Calculated properties

WCrP4 in Cm / MACE-MPA-0 (machine-learned potential) / bulk modulus K 156 GPa
W in Im-3m / DFT (PBE) / bulk modulus K 304 GPa; vs measured: bulk modulus = 323.2 GPa (bcc)
spinel germanium nitride / DFT (PBE) / bulk modulus K 199 GPa; vs measured: bulk modulus = 254 GPa (room-temperature compression curve)
IrCu in P4/mmm / DFT (PBE) / bulk modulus K 228 GPa
chalcopyrite copper gallium telluride / PET-MAD-S 1.6 (machine-learned potential) / bulk modulus K 51 GPa; vs measured: bulk modulus = 44 GPa (chalcopyrite)
HfTaReZn in F-43m / MACE-MPA-0 (machine-learned potential) / bulk modulus K 173 GPa
AuBi2 in Fm-3m, in the unit cell of AuIn2 / DFT (PBE) / bulk modulus K 140 GPa
NbAs (niobium arsenide) in I41md, in the unit cell of NbP / MACE-MPA-0+D3(BJ) (machine-learned potential) / bulk modulus K 346 GPa; vs measured: NbAs (tetragonal, I41md): bulk modulus = 180 GPa (high-pressure XRD)
In2GaAlSe6 in Cm / MACE-MPA-0 (machine-learned potential) / bulk modulus K 15 GPa
NaScPd6O8 in Pm-3 / SevenNet-l3i5 (machine-learned potential) / bulk modulus K 147 GPa
Mg2GeSiN4 in Pc / PET-OMAD-S (machine-learned potential) / bulk modulus K 162 GPa
ScTaPd6 in P4/mmm / PET-OMat-S (machine-learned potential) / bulk modulus K 164 GPa
hexagonal diamond tin in P63/mmc / DFT (PBEsol) / bulk modulus K 42 GPa; vs measured: Sn (I41/amd): bulk modulus = 53 GPa
YInN2 in P3m1 / MACE-MPA-0 (machine-learned potential) / bulk modulus K 148 GPa
Sc4CuAgAl2 in P4/mmm / MACE-MPA-0 (machine-learned potential) / bulk modulus K 71 GPa
Ag3NbS4 in P-43m / DFT (r2SCAN) / bulk modulus K 25 GPa